Computed values

PBEsol+U gives ZrGeO₄ (zirconium orthogermanate) (I4̄m2) a bulk modulus of 171 GPa. As measured, ZrGeO4 (I41/a) has a bulk modulus of 238 GPa (high-pressure angle-dispersive powder X-ray diffraction).
PBEsol predicts that BO₃PPb₃ (P6₃/mmc) has a bulk modulus of 52 GPa.
LDA gives 2H-germanium a bulk modulus of 68 GPa. Measurements on Ge (phase not stated) find a bulk modulus of 77 GPa (powder, from equation-of-state fit, energy-dispersive X-ray diffraction).
PET-OMat-S (machine-learned potential) predicts that Ag₃Sn₂Zn₃ (Pmm2) has a bulk modulus of 59 GPa.
PET-OMat-S (machine-learned potential) gives SnSi4CGe4 (R3m) a bulk modulus of 71 GPa.
r2SCAN gives BaPbNb2O6 (Fm-3m) a bulk modulus of 190 GPa.
PBEsol gives Ba2FeTeO6 (Fm-3m) a bulk modulus of 144 GPa.
PBE predicts that Be (beryllium) (P6₃/mmc) has a bulk modulus of 140 GPa. Experimentally, it has a bulk modulus of 109 GPa (298 K).
PBE gives Cd₂Pt (Fm3̄m) (using the PtGa₂ cell parameters) a bulk modulus of 223 GPa.
PET-MAD-S 1.6 (machine-learned potential) predicts that N₂NbTa (Imm2) has a bulk modulus of 291 GPa.
PET-MAD-S 1.6 (machine-learned potential) gives Ag₂AsSbSr₂ (P6̄m2) a bulk modulus of 48 GPa.
PBE predicts that Li2GaAlGe2 (R3m) has a bulk modulus of 53 GPa.
PBEsol gives high-temperature cubic barium sulphate a bulk modulus of 50 GPa. Experimentally, BaSO4 (barite, Pnma) has a bulk modulus of 53 GPa (isotropic polycrystal average).
vdW-DF predicts that CuAu-I ordered InGaAs2 (P-4m2) has a bulk modulus of 46 GPa.
SevenNet-l3i5 (machine-learned potential) predicts that Bi₂InTl (P3m1) has a bulk modulus of 26 GPa.
GFN1-xTB (tight binding) gives CoGeNi₃Si₃ (Pm) (remark: doubtful: it relaxed to a cell whose proportions differ from the given one's by over 8%) a bulk modulus of 108 GPa.
PET-OMat-S (machine-learned potential) gives CdHg₅S₆ (C2) a bulk modulus of 14 GPa.
SevenNet-0 (machine-learned potential) predicts that Al₃InP₂Sb₂ (R3m) has a bulk modulus of 53 GPa.
PBE predicts that Al₂AsSb (R3m) has a bulk modulus of 56 GPa.
PBE gives CsCl-type caesium auride (Pm3̄m) a bulk modulus of 12 GPa.
PET-MAD-S 1.6 (machine-learned potential) predicts that Hf₂N₄NbZr (P6̄m2) has a bulk modulus of 231 GPa.
MACE-MPA-0 (machine-learned potential) gives C₂Nb₃V (P3m1) (remark: doubtful: the cell is unstable against strain in DFT) a bulk modulus of 240 GPa.
Stillinger-Weber (force field) predicts that wurtzite CdTe (P63mc) has a bulk modulus of 43 GPa. In the lab, CdTe (cubic, F-43m) shows a bulk modulus of 42.4 GPa (298 K).
SevenNet-0 (machine-learned potential) predicts that bcc elemental antimony has a bulk modulus of 50 GPa. When Sb (R-3m) is measured, the bulk modulus is 38.3 GPa (298 K).
PET-OMat-S+D3(BJ) (machine-learned potential) gives OsSe2 (Pnnm) a bulk modulus of 159 GPa.
SevenNet-l3i5 (machine-learned potential) predicts that Mg₆SSeTe₄ (P3) has a bulk modulus of 35 GPa.
PET-OMat-S (machine-learned potential) gives Pd₃Pt₃Si₂ (Pmmm) a bulk modulus of 198 GPa.
PBEsol predicts that Al₂O₈SbTa (Cm) has a bulk modulus of 181 GPa.
SevenNet-0 (machine-learned potential) gives MgSi₈Sr₃ (R32) (remark: doubtful: it relaxed to a cell whose proportions differ from the given one's by over 8%) a bulk modulus of 57 GPa.
PET-OMat-S+D3(BJ) (machine-learned potential) gives HfO₈Ti₂V (Cm) a bulk modulus of 166 GPa.
PET-OMat-S (machine-learned potential) predicts that Ag₆AuCo₅ (P3m1) has a bulk modulus of 118 GPa.
r2SCAN predicts that Cd₂HgSTe₂ (P3m1) has a bulk modulus of 45 GPa.